DFT results

With PBEsol, we obtain for Cd3Zn3SeTe5 in P3m1 a cell volume per atom of 30 Å³/atom. Calculations on GdGeO in C2/m (cell parameters taken from GdSiO) with PBEsol yield a mean nearest-neighbor separation of 2.326 Å and a mean distance d_avg of the 3 nearest atoms from the Ge site of 2.458 Å. Calculations on ZnSnSb2 in I-42d (-1% uniaxial strain along [110]) with r2SCAN (remark: without LO-TO splitting) yield a highest optical phonon frequency at Γ of 202 cm^-1. With r2SCAN+rVV10, we obtain for ordered Nb0.5Ta0.5Mo2 in Cmmm (shear strain of +3% between the [100] and [001] directions) a calculated band gap of 0.0 eV. Calculations on ordered Cd0.5Hg0.5S0.5Te0.5 in Cm with PET-OMAD-S (machine-learned potential) yield a formation energy from the elements of -0.3 eV/atom. Calculations on GaAl3N3As in Cm with r2SCAN yield a ρ_calc of 4.172 g/cm^3, a mean nearest-neighbor separation of 1.971 Å, an a of 12.33 Å, a unit cell dimension b of 3.327 Å, a c of 5.819 Å and a β (conventional cell) of 116.8 degrees. With r2SCAN, we obtain for Ga3AlP2As2 in P3m1 (+2.4% uniaxial strain along [1-100]) a cell volume per atom of 22 Å³/atom. With r2SCAN, we obtain for SnZrBr6 in R-3 a formation energy from the elements of -1.4 eV/atom. Calculations on Zr2PdSb3 in P-4m2 ((001) biaxial strain, ε_∥ = +3%, ε_⊥ = 0) with MS-B86bl yield a density of states within about 0.2 eV of the Fermi energy of 0.562 states/eV per atom, a total energy per atom referenced to zero strain of 27.40 meV/atom and a ⟨σ_∥⟩ (tension positive) of 6.161 GPa. When Sn2F3Cl (P212121) is measured, the volume is 20.39 Å³/atom (diffraction). Calculations on Sn2F3Cl in Cmcm with r2SCAN (remark: doubtful: two programs disagree under PBEsol) yield a cell volume per atom of 21 Å³/atom. With SCAN+rVV10, we obtain for NiPdO2 in I4_122 (remark: doubtful: it includes the strain energy of another functional's geometry) an alloy formation enthalpy from the P42/mmc parent compounds PdO and NiO of 24.38 meV/atom. With HSE06, we obtain for TiNb5Sb2 in P-4m2 a formation energy from the elements of -0.4 eV/atom. With r2SCAN, we obtain for HfAuAg in I4mm an a of 3.537 Å, a c of 8.793 Å, a ρ_calc of 14.60 g/cm^3 and a mean nearest-neighbor separation of 2.878 Å. Calculations on B2 nickel monoaluminide ([110] axis strained uniaxially by -1%) with r2SCAN yield a lowest zone-center optical phonon frequency (negative if imaginary) of 305.4 cm^-1. Calculations on ZnHgSeTe in P3m1 (+1.5% biaxial strain in the (001) plane) with r2SCAN (remark: without LO-TO splitting) yield a highest optical phonon frequency at Γ of 212 cm^-1. Calculations on SrRu2S4O2 in C2 ((001) plane strained biaxially by -2%) with r2SCAN yield a maximum distance from Sr to its first-shell neighbors of 2.486 Å and an out-of-plane strain ε_⊥ for the (001) orientation of 2.505 %. Calculations on Ir2In2B in Immm (at a pressure of 1.5 GPa) with HSE12 yield a cell volume per atom of 16 Å³/atom. With HISS, we obtain for SrCdOTe in P63mc (remark: without LO-TO splitting) a highest optical phonon frequency at Γ of 539 cm^-1. With PBEsol+D3(BJ), we obtain for InAlO3 in R3m (remark: without LO-TO splitting) a highest optical phonon frequency at Γ of 663 cm^-1. Calculations on Ta4WC2N3 in P3m1 with r2SCAN yield an a of 2.953 Å, a c of 14.37 Å, a ρ_calc of 14.91 g/cm^3 and a mean nearest-neighbor separation of 2.205 Å. With OFR2, we obtain for MoPt2-type WPt2 ((001) plane strained biaxially by +3%) a calculated band gap of 0.0 eV. Calculations on CuSnBi in F-43m (at a pressure of 4.5 GPa) with LDA (remark: without LO-TO splitting) yield a highest optical phonon frequency at Γ of 129 cm^-1. With HISS, we obtain for BeCdSn2SbAs3 in Cm ((001) plane strained biaxially by -2.4%) a calculated minimum direct band gap of 0.757 eV, a total energy per atom referenced to zero strain of 10.01 meV/atom and a ⟨σ_∥⟩ (tension positive) of -2.633 GPa. Calculations on LaAu2Zn2 in I4/mmm (+1.5% uniaxial strain along [001], other dimensions held) with r2SCAN yield a density of states within about 0.2 eV of the Fermi energy of 0.568 states/eV per atom.